HSE predicts that ZnPdAgCa$_2$ (C2/c, #15) has an electronic density of states near the Fermi level (within about 0.4 eV) of 0.411 states/eV per atom and a formation energy referenced to the Immm phases of Ca$_2$Pd$_2$Zn and Ca$_2$Ag$_2$Zn of 12.04 meV per atom.

GGA-PBEsol gives SnRaNa$_2$Se$_4$ (I-42m, #121) a formation enthalpy of -1.08 eV atom⁻¹.

HSE06+D3(BJ) gives As substituting for S in In4Se3S (P63mc) (1 in 6) (remark: doubtful) a total spin magnetic moment of the cell of 1 μ_B.

r²SCAN gives V substituting for Si in Li2CdSiS4 (I-4) (1 in 4) a substitutional energy of 0.17 eV.

r²SCAN gives Cu$_2$MgO$_3$ (Pmmn, #59) a cell parameter a of 4.014 angstrom, a b-axis length of 9.363 angstrom and a lattice parameter c of 3.183 angstrom. When it is measured, a = 4, b = 9.35, c = 3.19 Å (diffraction, on the paper's own axes).

GGA-PBEsol predicts that the Ga$_{\mathrm{Ti}}^{×}$ defect in GaNi$_2$Ti$_2$ (P4/mbm, #127) (30-atom cell, chemical potentials of the pure elements) has an energy of formation of 0.73 eV.

r2SCAN+D3(BJ)-ATM+SOC gives Pt$_3$SnS$_8$ (P-3m1, #164) a volume per atom of 20.2 Å^3/atom.

GGA-PBEsol predicts that Ag$_{15}$Pt (P-6m2, #187) has an electronic density of states near the Fermi level (within about 0.4 eV) of 0.310 states/eV per atom.

r²SCAN predicts that I substituting for Te in Sc6CrTe2 (P-62m) (1 in 6) has a cell parameter a of 7.680 angstrom, a lattice parameter c of 3.921 angstrom, an average nearest-neighbor distance at the 9-coordinate dopant site of 3.108 angstrom and an atomic volume change ΔΩ/Ω$_0$ of 0.199 %.

GGA-PBEsol predicts that the Ti$_4$SbN$_2$S(11-20) surface (P-6m2, #187) (6.4 Å thick) has an electronic density of states near the Fermi level (within about 0.2 eV) of 0.630 states/eV per atom.

HSE predicts that the Cu$_{\mathrm{i}}^{×}$ defect in ZnMg$_2$N$_2$ (C2/m, #12) (40-atom cell, chemical potentials of the pure elements) (remark: doubtful: it includes the strain energy of another functional's geometry) has an energy of formation of 2.22 eV.

rev-vdW-DF2 predicts that PdNiF$_{10}$ (P-1, #2) has a formation enthalpy of -1.07 eV atom⁻¹.